We ran DFT-r2SCAN on FrScO2 (P63/mmc, no. 194) (remark: without LO-TO splitting) and found that its highest-frequency Γ mode without LO–TO splitting is 551 cm^-1.

When VO (P4/nmm, no. 129) (sheared by +0.75% between the [100] and [001] axes) is calculated with DFT-PBEsol (remark: without LO-TO splitting), the highest-frequency Γ mode without LO–TO splitting is 488 cm^-1.

When Sr2Y2NaAgSe6 (Amm2) is calculated with DFT-PBEsol (remark: without LO-TO splitting), the highest-frequency Γ mode without LO–TO splitting is 279 cm^-1.

We ran DFT-PBEsol on thortveitite (Sc2Si2O7) (remark: without LO-TO splitting) and found that its highest-frequency Γ mode without LO–TO splitting is 1129 cm^-1.

We ran DFT (LDA) on RbKZn2As2 (P-3m1, no. 164) (remark: without LO-TO splitting) and found that its highest-frequency Γ mode without LO–TO splitting is 259 cm^-1.

When ZrPtAg (I4mm, no. 107) (keeping the TiPtAg lattice) is calculated with MACE-MPA-0 (machine-learned potential) (remark: without LO-TO splitting), the highest-frequency Γ mode without LO–TO splitting is 231 cm^-1.

We ran MACE-MPA-0 (machine-learned potential) on MgHg2Te3 (Cmc21, no. 36) (remark: without LO-TO splitting) and found that its highest-frequency Γ mode without LO–TO splitting is 225 cm^-1.

When Mn3FeNi2 (P4/mmm, no. 123) (ε_biax = +3% in the (110) plane, all other strains zero) is calculated with SevenNet-l3i5 (machine-learned potential) (remark: doubtful: it relaxed to a cell whose proportions differ from the given one's by over 8%; without LO-TO splitting), the highest-frequency Γ mode without LO–TO splitting is 247 cm^-1.

We ran r2SCAN+D3(BJ) on Ta2Se (P4/nmm, no. 129) (uniaxial strain ε = +1.6% along [100]) (remark: without LO-TO splitting) and found that its highest-frequency Γ mode without LO–TO splitting is 220 cm^-1.

We ran MACE-MPA-0 (machine-learned potential) on Ba2AgAs (Fm-3m, no. 225) (remark: without LO-TO splitting) and found that its highest-frequency Γ mode without LO–TO splitting is 97 cm^-1.

When BaTiO3 (Amm2, no. 38) (sheared by +2.25% between the [001] and [010] axes) is calculated with DFT-PBEsol (remark: without LO-TO splitting), the highest-frequency Γ mode without LO–TO splitting is 524 cm^-1. In the lab, unstrained BaTiO3 (Amm2) shows a highest zone-centre phonon of 532 cm⁻¹ (Raman scattering).

When RhInBr6 (C2, no. 5) is calculated with HSE06+D3 (remark: without LO-TO splitting), the highest-frequency Γ mode without LO–TO splitting is 265 cm^-1.

We ran PET-MAD-S 1.6 (machine-learned potential) on ZnS (P3m1, no. 156) (-1% biaxial strain parallel to (10-10)) (remark: without LO-TO splitting) and found that its highest-frequency Γ mode without LO–TO splitting is 350 cm^-1. When unstrained ZnS (F-43m) is measured, the highest zone-centre phonon is 277 cm⁻¹ (Raman scattering at room temperature).

When MgMoN2 (P63/mmc, no. 194) (+1.6% biaxial strain parallel to (11-20)) is calculated with DFT-PBEsol (remark: without LO-TO splitting), the highest-frequency Γ mode without LO–TO splitting is 757 cm^-1.

We ran DFT-PBEsol on LaZr3 (P4/mmm) (remark: without LO-TO splitting) and found that its highest-frequency Γ mode without LO–TO splitting is 188 cm^-1.

We ran GAM on HfTi2Sn (Pmmm, no. 47) (remark: without LO-TO splitting) and found that its highest-frequency Γ mode without LO–TO splitting is 245 cm^-1.

When HfAs2 (P4/nmm) is calculated with DFT-r2SCAN (remark: without LO-TO splitting), the highest-frequency Γ mode without LO–TO splitting is 214 cm^-1.

We ran PET-OMat-S (machine-learned potential) on Sc2Se3 (Immm, no. 71) (uniaxial strain ∥ [010]: +1%, transverse dimensions constant) (remark: without LO-TO splitting) and found that its highest-frequency Γ mode without LO–TO splitting is 267 cm^-1.

When Sr2CuZnO4 (P4/mmm, no. 123) (keeping the Ba2CuZnO4 lattice) is calculated with DFT-r2SCAN (remark: without LO-TO splitting), the highest-frequency Γ mode without LO–TO splitting is 719 cm^-1.

When In4GaP5 (I-4) (-1.5% uniaxial strain along [100]) is calculated with DFT-PBEsol (remark: without LO-TO splitting), the highest-frequency Γ mode without LO–TO splitting is 354 cm^-1.

We ran DFT-r2SCAN on GaAlPAs (R3m, no. 160) (uniaxial strain ε = -1% along [0001]) (remark: without LO-TO splitting) and found that its highest-frequency Γ mode without LO–TO splitting is 437 cm^-1.

We ran DFT-r2SCAN on In5N3As2 (R-3m, no. 166) (remark: without LO-TO splitting) and found that its highest-frequency Γ mode without LO–TO splitting is 427 cm^-1.

We ran MACE-MPA-0 (machine-learned potential) on GaVO4 (P2/c, no. 13) (remark: without LO-TO splitting) and found that its highest-frequency Γ mode without LO–TO splitting is 759 cm^-1.

We ran DFT-PBEsol on Rh5Ag (P4/mmm, no. 123) (at p = 4 GPa) (remark: without LO-TO splitting) and found that its highest-frequency Γ mode without LO–TO splitting is 249 cm^-1.